DFT results

r²SCAN predicts that Zr<sub>5</sub>SiSb<sub>3</sub> (P6<sub>3</sub>/mcm) has a G-modulus of 74 GPa and an elastic modulus (E) of 185 GPa.
r²SCAN predicts that Nb<sub>16</sub>N (P4/mmm) (no spin) has a volumetric mass density of 8.41 g cm⁻³, an atomization energy per atom of 6.48 eV/atom and a DOS(E<sub>F</sub>) of 1.174 per eV per atom.
optB86b-vdW predicts that Ca<sub>2</sub>CdN<sub>2</sub> (I4/mmm) has a net magnetic moment μ of 0.0 μ_B/atom.
r²SCAN gives a RhCu<sub>6</sub>(11-20) slab (R-3m) (remark: on (11−20), next to Cu and Rh) an energy of dissociatively adsorbed H<sub>2</sub> with adjacent fragments, using the r²SCAN functional of -1.18 eV.
HSE06 gives monoclinic potassium hexachlorostannate(IV) a computed band gap of 4.2 eV.
r²SCAN+rVV10 predicts that pyrochlore yttrium pyrogermanate (Fd-3m) has an average volume per atom of 11 Å³/atom. When Y2Ge2O7 (P43212) is measured, the volume is 13.01 Å³/atom (295 K, diffraction).
r²SCAN predicts that Fe<sub>14</sub>CoAl (Cmmm) has a B<sub>0</sub> of 173 GPa.
r²SCAN+rVV10 predicts that Ti<sub>5</sub>Sn<sub>2</sub>N<sub>3</sub> (R-3m) has a G-modulus of 93 GPa and an elastic modulus (E) of 236 GPa.
r²SCAN+U predicts that Y<sub>2</sub>NiF<sub>8</sub> (C2/m) has a volumetric mass density of 4.51 g cm⁻³ and an E<sub>compound</sub> − E<sub>competing</sub> phases of 49 meV per atom.
HSE06 with spin-orbit coupling predicts that Ca2GeO4 (Pnma) has a computed band gap of 5.5 eV.
r²SCAN gives Ir<sub>7</sub>TcN<sub>16</sub> (P1) a computed band gap of 0.1 eV.
r²SCAN+rVV10 predicts that BiNbO4 (Pbcn) (remark: with spin-orbit coupling) has an E<sub>compound</sub> − E<sub>competing</sub> phases of 39 meV per atom.
r²SCAN gives the (015) surface of SrCdO2 (Pnma) a specific surface energy of 1.1 J m⁻².
r²SCAN+rVV10 predicts that NbSi (Pnma) has a volumetric mass density of 6.57 g cm⁻³, an E<sub>compound</sub> − E<sub>competing</sub> phases of 62 meV per atom, an atomization energy per atom of 6.40 eV/atom and a DOS(E<sub>F</sub>) of 0.53 per eV per atom.
HSE06 predicts that ScAlN<sub>2</sub> (Pna2<sub>1</sub>) has a computed band gap of 4.3 eV.
r²SCANh predicts that Ag<sub>8</sub>Cd<sub>4</sub>TiSi<sub>3</sub>S<sub>16</sub> (I-4m2) has a bandgap calculated with spin–orbit coupling (SOC) of 1.96 eV, a volumetric mass density of 4.51 g cm⁻³ and an E<sub>compound</sub> − E<sub>competing</sub> phases of 23 meV per atom.
r²SCAN gives A15 Ta<sub>3</sub>Sn (remark: −2.97 eV on another face) a r²SCAN adsorption energy of O of -3.258 eV.
r²SCAN, at 300 K with vibrations predicts that zinc-blende beryllium sulphide (F-43m) has an equilibrium volume at 300 K (r2SCAN + phonons) of 14.61 Å³/atom.
r²SCAN predicts that a Nb<sub>4</sub>Zn<sub>2</sub>C(111) slab (Fd-3m) has a specific surface energy of 2.1 J m⁻².
r²SCAN predicts that the (130) surface of Ti2Zn2Al (P4/m) has a specific surface energy of 1.7 J m⁻².
r²SCAN+rVV10 predicts that the (211) surface of Ca2Cl3F (Ibam) has a semilocal IP of 7.26 eV and an electron affinity at the semilocal level of 1.83 eV.
r²SCAN gives a Pt<sub>3</sub>Si<sub>4</sub>(10-1) slab (C2/m) a vacuum work function of 4.9 eV.
r²SCAN+rVV10 predicts that Mg2SiSe4 (Pnma) has a volumetric mass density of 4.04 g cm⁻³, an E<sub>compound</sub> − E<sub>competing</sub> phases of -27 meV per atom and an atomization energy per atom of 3.83 eV/atom.
spin-polarised G0W0@r²SCAN predicts that calcite-type vanadium borate (start: r²SCAN) has an energy of the lowest unoccupied d state above the CBM (G0W0 from r2SCAN) of 0.00 eV.